Calculated properties

1. NaScRuH6 in F-43m: r²SCAN volume 8.5 Å³ per atom
2. Cu6GeO8 in Fm-3m, at 6 GPa: PBEsol+SOC average DOS within approximately ±0.4 eV of the Fermi level 0.420 states/eV per atom
3. calcium technetium fluoride (CaTcF₆) in R-3, No. 148, -2% biaxial strain in the (0001) plane: HLE17 (remark: doubtful: the average over energy may be far from the value at the Fermi level itself, and can even change the other way) average DOS within approximately ±0.2 eV of the Fermi level 2.007 states/eV per atom
4. ramsdellite TiO₂ in Pnma, No. 62: vdW-DF-cx average electron effective mass 2.29 m₀; vs measured: TiO2 (anatase, I41/amd): electron mass 1 m_e (smallest effective mass, slightly oxygen-deficient)
5. vanadium oxide (V₂O₅) in Pbam, No. 55: r²SCAN volume 13.6 Å³ per atom; vs measured: V2O5 (Pmmn): volume 12.80 Å³/atom (292 K, diffraction)
6. CrW₃C₂N₂ in P-6m2, No. 187: MACE-MPA-0 (machine-learned potential) (remark: without LO-TO splitting) ω_max(Γ) 698 1/cm
7. PbHgSSe in Cm, No. 8: r²SCAN (remark: doubtful: the gap is so narrow that the bands may be inverted) m_h* (harmonic average over directions) 0.349 m₀
8. gamma-Ge₃N₄, -1.6% biaxial strain in the (110) plane: GGA-PBEsol onset energy of strong light absorption (abs. coeff. 10/μm) 3.958 eV, reflectance (589 nm) 21.53 %, index of refraction at 589 nm 2.732, optical constant k at λ = 589 nm 0.003, index of refraction at 193 nm 3.325, optical constant k at λ = 193 nm 1.282; vs measured: unstrained Ge3N4 (Fd-3m): refractive index 2.4 (Brillouin scattering combined with laser ultrasonics)
9. ZrNi2Si2 in I4/mmm, +6.75% shear strain between [100] and [001]: mBEEF average DOS within approximately ±0.2 eV of the Fermi level 0.527 states/eV per atom
10. lanthanum platinum antimonide (La₂PtSb₂) in P6₃/mmc, No. 194: HSE computed energy gap 0.00 eV
11. tantalum tungsten selenide (TaW₃Se₈) in P-6m2, No. 187, -2% uniaxial strain along [11-20]: GFN1-xTB (tight binding) computed energy gap 0.00 eV
12. GeGa₂S₄ in I-4m2, No. 119: PET-OMAD-S (machine-learned potential) lowest q = 0 optical phonon frequency ν_opt (minus sign if imaginary) -137.2 1/cm
13. Nb4Mo2Co7 in R3m: BEEF-vdW magnetic moment 0.12 μB/atom
14. intermetallic CePt₂Al₃ in P6/mmm, No. 191, on the lattice of CeNi2Al3: r²SCAN average DOS within approximately ±0.2 eV of the Fermi level 0.697 states/eV per atom
15. scandium oxide (Sc₂O₃) in R-3, No. 148: GGA-PBEsol volume 12.2 Å³ per atom; vs measured: Sc2O3 (Ia-3): volume 11.89 Å³/atom (296 K, diffraction)
16. YBO₂Se in Cmc2₁, No. 36: MACE-MPA-0+D3(BJ) (machine-learned potential) volume 19.0 Å³ per atom
17. calcium gold copper arsenide (Ca₂AuCu₄As₃) in P-4m2, No. 115, +1.2% biaxial strain in the (001) plane: GGA-PBEsol volume 17.6 Å³ per atom
18. Rb₂FeSe₂O₆ in R-3m, No. 166: MACE-MPA-0 (machine-learned potential) shear modulus (VRH average) 16.58 GPa, Young's modulus E in the Hill approximation 44.59 GPa, elastic modulus C11 85.72 GPa, elastic modulus C12 54.09 GPa, elastic modulus C13 23.17 GPa, elastic modulus C33 70.58 GPa
19. intermetallic Rh₄NiCu₅ in P3m1, No. 156, -0.5% biaxial strain in the (0001) plane: GGA-PBEsol spin polarization ratio near the Fermi energy -13.49 %, largest local magnetic moment (spin contribution) 0.642 μ_B, strain energy 0.786 meV atom⁻¹, mean in-plane stress σ_∥ (positive = tensile) -2.232 GPa
20. Zn3Ga2Se6 in R3, +2% biaxial strain in the (10-10) plane, other dimensions held: HSE computed energy gap 2.14 eV
21. Mg5SnSe4Te2 in Pmm2: PET-OMAD-S (machine-learned potential) formation energy per atom -0.79 eV atom⁻¹
22. ordered HgSe₀.₈Te₀.₂ in R3m, No. 160, +1.5% biaxial strain in the (0001) plane: r²SCAN unit cell dimension a 4.502 Å, unit cell dimension c 53.60 Å, theoretical density 7.659 g/cm^3, mean nearest-neighbour (NN) spacing 2.703 Å, shortest Te–neighbor distance in the first coordination shell 2.806 Å, distance from tellurium to the furthest atom in its first coordination sphere 2.849 Å
23. strontium iron tungsten oxide (Sr₂FeWO₆) in Fm-3m, No. 225, no spin: BEEF-vdW volume 12.2 Å³ per atom; vs measured: Sr2FeWO6 (P21/c): volume 12.57 Å³/atom (diffraction)
24. titanium telluride (TiTe) in P-6m2, No. 187: PBEsol+SOC average DOS within approximately ±0.2 eV of the Fermi level 0.345 states/eV per atom, average Fermi velocity 1.905 10⁵ m/s
25. rutile VO₂ in P4₂/mnm, No. 136, +3.38% shear strain between [110] and [001]: r²SCAN mean nearest-neighbour (NN) spacing 1.899 Å, shortest V–neighbor distance in the first coordination shell 1.889 Å, distance from vanadium to the furthest atom in its first coordination sphere 1.930 Å
26. Ba2SrY3Ag3Sn3 in Imm2, -1% biaxial strain in the (100) plane: r²SCAN volume 29.2 Å³ per atom
27. Zr₄NO in P-42₁m, No. 113: r²SCAN average DOS within approximately ±0.4 eV of the Fermi level 0.444 states/eV per atom, E − E(I41md ordering) 1.972 meV atom⁻¹
28. intermetallic YZnSn in P6₃/mmc, No. 194: HSE (remark: doubtful: it includes the strain energy of another functional's geometry) formation energy per atom -0.61 eV atom⁻¹
29. Zn3CuSe4 in P-43m: SevenNet-0 (machine-learned potential) (remark: without LO-TO splitting) ω_max(Γ) 199 1/cm
30. intermetallic ZrRhAl₅ in P4/mmm, No. 123, -0.8% biaxial strain in the (100) plane: SCAN average DOS within approximately ±0.2 eV of the Fermi level 0.308 states/eV per atom
31. Sr₃ZnTaNbO₉ in P3m1, No. 156: evGW0@r2SCAN computed energy gap 5.20 eV
32. intermetallic Cr₂Ni₂AgAu₃ in Fmmm, No. 69, on the lattice of Cr2Pd2AgAu3: BEEF-vdW magnetic moment 1.08 μB/atom